Simulation summary

formula; space group; system; functional; remark; top zone-centre optical mode [cm-1]; experimental value
Ge2O6SbV; Amm2; -; PBE; without LO-TO splitting; 871; -
intermetallic ThPb3; Pm-3m; -; PBEsol; without LO-TO splitting; 110; -
calcite-type BGaO3; R-3c; -; r2SCAN; without LO-TO splitting; 1237; -
HgCd3S4 (mercury cadmium sulfide); Pm; under 4.5 GPa pressure; PBEsol; without LO-TO splitting; 326; -
ScGaSb2 (scandium gallium antimonide); C222_1; -; PET-OMat-S (machine-learned potential); without LO-TO splitting; 228; -
Sr2LaTaO6 (strontium lanthanum tantalum oxide); Pmm2; -; SevenNet-0 (machine-learned potential); without LO-TO splitting; 775; -
TaWAs2 (tantalum tungsten arsenide); Pmm2; -; optB88-vdW; without LO-TO splitting; 263; -
BaAuInAs2; P3m1; +3% uniaxial strain along [0001]; PBEsol; without LO-TO splitting; 191; -
Sn2ZrTiO6; Fm-3m; -; SevenNet-0 (machine-learned potential); without LO-TO splitting; 826; -
CuBr (copper bromide); -; two-dimensional (2D) nanosheet; GFN1-xTB (tight binding); without LO-TO splitting; 186; -
GaAlSb2; P3m1; -; revPBE; without LO-TO splitting; 306; -
Mg2SeTe; Pmn21; -; SevenNet-0 (machine-learned potential); without LO-TO splitting; 260; -
HgPbSe2; P4/mmm; -; PBEsol; without LO-TO splitting; 127; -
CdIn2GeO6; P-6m2; -; MACE-MPA-0 (machine-learned potential); without LO-TO splitting; 724; -
CsKFe4As4; Cmmm; -; MACE-MPA-0 (machine-learned potential); without LO-TO splitting; 242; -
HfTi2VN4 (hafnium titanium vanadium nitride); P2/m; -; PET-OMat-S (machine-learned potential); without LO-TO splitting; 625; -
Ag3Ca3P2Sb; P-6; -; PET-OMat-S (machine-learned potential); without LO-TO splitting; 225; -
In2S3; R-3m; -; PET-MAD-S 1.6+D3(BJ) (machine-learned potential); without LO-TO splitting; 298; In2S3 (beta, I41/amd): highest zone-centre phonon = 368 cm⁻¹ (300 K, Raman)
hcp Ru; P6_3/mmc; under 2 GPa pressure; EAM (force field); without LO-TO splitting; 315; -
AsBaCdF; P4/nmm; -; PBEsol; without LO-TO splitting; 250; -
Zn3InAlO6 (zinc indium aluminum oxide); R3m; uniaxial strain ε = +1% along [0001]; PET-MAD-S 1.6 (machine-learned potential); without LO-TO splitting; 703; -
L12 Fe3Pt; -; -; CHGNet 0.3.0 (machine-learned potential); without LO-TO splitting; 92; -
Ag2ZrWS6 (silver zirconium tungsten sulfide); R3; -; MACE-MPA-0 (machine-learned potential); without LO-TO splitting; 413; -
cubic LaAlO3; Pm-3m; +3% biaxial strain in the (111) plane; PBEsol; without LO-TO splitting; 640; -
WN2 (tungsten nitride); P-6m2; uniaxial strain ε = +1% along [1-100]; PBE; without LO-TO splitting; 1053; -
L12 Pd3Sn; -; uniaxial strain ε = +0.5% along [111]; PBEsol; without LO-TO splitting; 207; -
In3GaSb4 (indium gallium antimonide); R3m; -; MACE-MPA-0 (machine-learned potential); without LO-TO splitting; 190; -
rutile TiO2; P42/mnm; -1.5% biaxial strain in the (100) plane; rigid-ion Morse (force field); without LO-TO splitting; 900; unstrained TiO2 (rutile, P42/mnm): highest zone-centre phonon = 826 cm⁻¹ (Raman-active B2g mode)
Cu3TaS4 (copper tantalum sulfide); P-43m; cell parameters taken from Cu3TaSe4; PBE; without LO-TO splitting; 412; Cu3TaS4 (P-43m): highest zone-centre phonon = 413 cm⁻¹ (nanostructure, Raman)
BaSc2NbO6 (barium scandium niobium oxide); R32; -; SevenNet-l3i5 (machine-learned potential); without LO-TO splitting; 696; -
HgSSeZn; P3m1; -; MACE-MPA-0 (machine-learned potential); without LO-TO splitting; 248; -
GaS (gallium sulfide); -; two-dimensional (2D) nanosheet, cell parameters taken from GaSe; PBEsol; without LO-TO splitting; 329; -